Task: estimate the PET-OMat-S (machine-learned potential) result for orthorhombic Cu2In4SbPSe4 in C222 (same cell size and shape as Cu2In4SbPTe4) (remark: without LO-TO splitting).
Answer: highest phonon wavenumber at q = 0 (without LO–TO splitting) 238 cm^-1

Task: estimate the PBEsol result for tetragonal ordered In2.5Ga0.5S4 in I-4 (uniaxial strain ∥ [110]: +1%) (remark: without LO-TO splitting).
Answer: highest phonon wavenumber at q = 0 (without LO–TO splitting) 318 cm^-1

Q: What does HSE06 give for L12 TiIr3 in Pm-3m (+2% biaxial strain in the (001) plane) (remark: without LO-TO splitting)?
A: The highest phonon wavenumber at q = 0 (without LO–TO splitting) is 200 cm^-1.

Q: What does PET-OMat-S+D3(BJ) (machine-learned potential) give for orthorhombic KMg3ZnPAs2 in Pmm2 (remark: without LO-TO splitting)?
A: The highest phonon wavenumber at q = 0 (without LO–TO splitting) is 334 cm^-1.

Task: estimate the PBEsol result for Cd2STe in Pmn21 (at 0.5 GPa) (remark: without LO-TO splitting).
Answer: highest phonon wavenumber at q = 0 (without LO–TO splitting) 273 cm^-1

Task: estimate the PBEsol result for cubic K2NaSb in F-43m (remark: without LO-TO splitting).
Answer: highest phonon wavenumber at q = 0 (without LO–TO splitting) 133 cm^-1

Task: estimate the PET-OMat-S (machine-learned potential) result for Sc4IrAu in P4/mmm (on the lattice of Ti4IrAu) (remark: without LO-TO splitting).
Answer: highest phonon wavenumber at q = 0 (without LO–TO splitting) 324 cm^-1

Q: What does r²SCAN+D3(BJ) give for tetragonal Na2TlNbO4 in I-42m (-2% isotropic strain within the (001) plane) (remark: without LO-TO splitting)?
A: The highest phonon wavenumber at q = 0 (without LO–TO splitting) is 815 cm^-1.

Q: What does PBEsol give for tetragonal MgCuTeF in P4/nmm (remark: without LO-TO splitting)?
A: The highest phonon wavenumber at q = 0 (without LO–TO splitting) is 297 cm^-1.

Task: estimate the PBEsol result for monoclinic Sn7C in Pm (remark: without LO-TO splitting).
Answer: highest phonon wavenumber at q = 0 (without LO–TO splitting) 523 cm^-1

Task: estimate the r2SCAN result for PbSi3C3Sn in Pm (on the lattice of GeSi3C3Sn) (remark: without LO-TO splitting).
Answer: highest phonon wavenumber at q = 0 (without LO–TO splitting) 871 cm^-1

Task: estimate the HSE06 result for trigonal SrCaAu2Ga2 in P-3m1 (remark: without LO-TO splitting).
Answer: highest phonon wavenumber at q = 0 (without LO–TO splitting) 205 cm^-1

Task: estimate the r²SCAN+D3(BJ) result for HfSn2S6 in P-3m1 (remark: without LO-TO splitting).
Answer: highest phonon wavenumber at q = 0 (without LO–TO splitting) 365 cm^-1

Q: What does HSE06 give for rhombohedral Sc2SbAsO6 in R3m (remark: without LO-TO splitting)?
A: The highest phonon wavenumber at q = 0 (without LO–TO splitting) is 772 cm^-1.

Task: estimate the PBEsol result for triclinic Cu2Hg2In2TeS5 in P1 (remark: without LO-TO splitting).
Answer: highest phonon wavenumber at q = 0 (without LO–TO splitting) 314 cm^-1

Q: What does PBEsol give for delafossite silver aluminum oxide in R-3m (-1.6% isotropic strain within the (0001) plane) (remark: without LO-TO splitting)?
A: The highest phonon wavenumber at q = 0 (without LO–TO splitting) is 707 cm^-1.
Measurements on unstrained AgAlO2 (3-layer polytype, R-3m) find a highest zone-centre phonon of 711 cm⁻¹ (powder, Raman).